Computed values

According to r²SCAN+rVV10, TiMnNi2Be4 [I4/mmm] has a maximum atomic magnetic moment μ_max of 2.88 μ_B, a μ_0M of 0.15 T, an absolute DOS spin polarization at E_F of 12 % and a min(E_non-FM) − E_FM of 41 meV per magnetic atom.

At the DFT-r2SCAN level, MnCoSn4 [I422] shows a maximum atomic magnetic moment μ_max of 3.27 μ_B, a μ_0M of 0.00 T, an absolute DOS spin polarization at E_F of 0.0 % and a min(E_non-FM) − E_FM of -57 meV per magnetic atom.

According to DFT-r2SCAN, G-phase Ti6Co16Si7 has a maximum atomic magnetic moment μ_max of 1.14 μ_B, a μ_0M of 0.00 T, an absolute DOS spin polarization at E_F of 0.0 % and a min(E_non-FM) − E_FM of -23 meV per magnetic atom.

According to DFT-r2SCAN, Ba8PdTe5O24 [C2/m] (remark: the magnetic order is undecided) has a maximum atomic magnetic moment μ_max of 1.22 μ_B, a μ_0M of 0.02 T and an absolute DOS spin polarization at E_F of 96 %.

At the DFT-r2SCAN level, U5B2C5 [Cmmm] (remark: the magnetic order is undecided) shows a maximum atomic magnetic moment μ_max of 1.33 μ_B, a μ_0M of 0.00 T and an absolute DOS spin polarization at E_F of 0.0 %.

According to DFT-r2SCAN, EuBe3Al2O7 [Cm] has a maximum atomic magnetic moment μ_max of 6.77 μ_B, a μ_0M of 0.69 T and a min(E_non-FM) − E_FM of 1 meV per magnetic atom.

At the PBE+U level, Cr3O5 [C2/c] shows a maximum atomic magnetic moment μ_max of 2.29 μ_B, a μ_0M of 1.14 T, an absolute DOS spin polarization at E_F of 100 % and a min(E_non-FM) − E_FM of 24 meV per magnetic atom.

At the r²SCAN+rVV10 level, Ni(NH3)2Cl2 [C2/m] shows a maximum atomic magnetic moment μ_max of 1.58 μ_B, a μ_0M of 0.00 T and a min(E_non-FM) − E_FM of -6 meV per magnetic atom.

According to DFT-r2SCAN, EuCuSb [P6_3/mmc] has a maximum atomic magnetic moment μ_max of 6.88 μ_B, a μ_0M of 1.10 T, an absolute DOS spin polarization at E_F of 95 % and a min(E_non-FM) − E_FM of 9 meV per magnetic atom. In the lab, it shows a saturation moment per atom of 2.067 μB (hexagonal ABC-type layered, single crystal, 2 K, magnetisation).

At the DFT-r2SCAN level, CuFeGe2O6 [C2/c] shows a maximum atomic magnetic moment μ_max of 3.77 μ_B, a μ_0M of 0.00 T and a min(E_non-FM) − E_FM of -12 meV per magnetic atom.

According to DFT-r2SCAN, NaThCoH6 [F-43m] has a maximum atomic magnetic moment μ_max of 1.35 μ_B, a μ_0M of 0.00 T and a min(E_non-FM) − E_FM of -87 meV per magnetic atom.

According to DFT-r2SCAN, LiCo2Se2 [P4mm] has a maximum atomic magnetic moment μ_max of 2.15 μ_B, a μ_0M of 0.00 T, an absolute DOS spin polarization at E_F of 0.0 % and a min(E_non-FM) − E_FM of -5.7 meV per magnetic atom.

According to DFT-r2SCAN, ZrCoNiAl [F-43m] has a maximum atomic magnetic moment μ_max of 1.47 μ_B, a μ_0M of 0.41 T, an absolute DOS spin polarization at E_F of 91 % and a min(E_non-FM) − E_FM of 31.4 meV per magnetic atom.

According to r²SCAN+U, Ba3CoO4 [C2/c] (remark: the magnetic order is undecided) has a maximum atomic magnetic moment μ_max of 2.32 μ_B, a μ_0M of 0.23 T and a min(E_non-FM) − E_FM of 0.5 meV per magnetic atom.

At the r²SCAN+U level, VOF2 [Pna2_1] shows a maximum atomic magnetic moment μ_max of 0.74 μ_B, a μ_0M of 0.00 T and a min(E_non-FM) − E_FM of -6 meV per magnetic atom.

According to DFT-PBE, La2MnScO6 [P21/c] has a maximum atomic magnetic moment μ_max of 3.13 μ_B, a μ_0M of 0.00 T and a min(E_non-FM) − E_FM of -6 meV per magnetic atom.

According to DFT-PBE, Fe2Ir2Al [I4/mmm] has a maximum atomic magnetic moment μ_max of 2.92 μ_B, a μ_0M of 1.19 T, an absolute DOS spin polarization at E_F of 49 % and a min(E_non-FM) − E_FM of 49 meV per magnetic atom.

At the DFT-r2SCAN level, Ba3Y2Mn4O11 [I4/mmm] shows a maximum atomic magnetic moment μ_max of 3.57 μ_B, a μ_0M of 0.00 T, an absolute DOS spin polarization at E_F of 0.0 % and a min(E_non-FM) − E_FM of -100 meV per magnetic atom.

According to DFT-r2SCAN, Lu4MgCo2Cd2 [P2/m] has a maximum atomic magnetic moment μ_max of 1.23 μ_B, a μ_0M of 0.09 T, an absolute DOS spin polarization at E_F of 4 % and a min(E_non-FM) − E_FM of 8 meV per magnetic atom.

At the DFT-r2SCAN level, ThMnGa3 [P4_2/mmc] shows a maximum atomic magnetic moment μ_max of 3.65 μ_B, a μ_0M of 0.42 T, an absolute DOS spin polarization at E_F of 10 % and a min(E_non-FM) − E_FM of 28 meV per magnetic atom.

At the r²SCAN+rVV10 level, KNiCl3 [P6_3/mmc] shows a maximum atomic magnetic moment μ_max of 1.58 μ_B, a μ_0M of 0.00 T and a min(E_non-FM) − E_FM of -13 meV per magnetic atom.

According to DFT-PBE, Co3FeO6 [R3] has a maximum atomic magnetic moment μ_max of 0.97 μ_B, a μ_0M of 0.13 T and a min(E_non-FM) − E_FM of 3 meV per magnetic atom.

At the r²SCAN+U level, BaNi2O6 [P-31m] shows a maximum atomic magnetic moment μ_max of 0.29 μ_B, a μ_0M of 0.20 T, an absolute DOS spin polarization at E_F of 100 % and a min(E_non-FM) − E_FM of 4 meV per magnetic atom.

At the DFT-r2SCAN level, V2Os3Si [P-3m1] shows a maximum atomic magnetic moment μ_max of 0.55 μ_B, a μ_0M of 0.00 T, an absolute DOS spin polarization at E_F of 0.0 % and a min(E_non-FM) − E_FM of -13 meV per magnetic atom.

At the DFT-r2SCAN level, UTa3 [Fm-3m] shows a maximum atomic magnetic moment μ_max of 1.24 μ_B, a μ_0M of 0.00 T, an absolute DOS spin polarization at E_F of 0.0 % and a min(E_non-FM) − E_FM of -21 meV per magnetic atom.

At the r²SCAN+rVV10 level, Rb2IrCl6 [Fm-3m] shows a maximum atomic magnetic moment μ_max of 0.52 μ_B, a μ_0M of 0.05 T, an absolute DOS spin polarization at E_F of 100 % and a min(E_non-FM) − E_FM of 28 meV per magnetic atom.

At the DFT-r2SCAN level, Hf5Be2P [I4/mcm] shows a maximum atomic magnetic moment μ_max of 0.55 μ_B, a μ_0M of 0.34 T, an absolute DOS spin polarization at E_F of 29 % and a min(E_non-FM) − E_FM of 9 meV per magnetic atom.

According to r²SCAN+rVV10, ThMnCN [Pnma] has a maximum atomic magnetic moment μ_max of 2.83 μ_B, a μ_0M of 0.00 T and a min(E_non-FM) − E_FM of -98 meV per magnetic atom.

At the DFT-r2SCAN level, Sr2CoRuO6 [I4/m] shows a maximum atomic magnetic moment μ_max of 2.83 μ_B, a μ_0M of 0.00 T and a min(E_non-FM) − E_FM of -72 meV per magnetic atom.

At the DFT-r2SCAN level, NiS2 [R-3m] shows a maximum atomic magnetic moment μ_max of 1.21 μ_B, a μ_0M of 0.00 T, an absolute DOS spin polarization at E_F of 0.0 % and a min(E_non-FM) − E_FM of -176.6 meV per magnetic atom. Experiment gives NiS2 (phase not stated) an ordered moment of 1.17 μB (for Ni, composite of two coexisting orderings, below weak-ferromagnetic Curie point, non-unique structure model, neutron diffraction).

According to DFT-r2SCAN, Mg3Mn4Fe9As8 [P4mm] has a maximum atomic magnetic moment μ_max of 4.04 μ_B, a μ_0M of 0.24 T, an absolute DOS spin polarization at E_F of 66 % and a min(E_non-FM) − E_FM of -96 meV per magnetic atom.

At the DFT-PBE level, Ca2VCl6 [R-3] shows a maximum atomic magnetic moment μ_max of 2.44 μ_B, a μ_0M of 0.13 T and a min(E_non-FM) − E_FM of 0.0 meV per magnetic atom.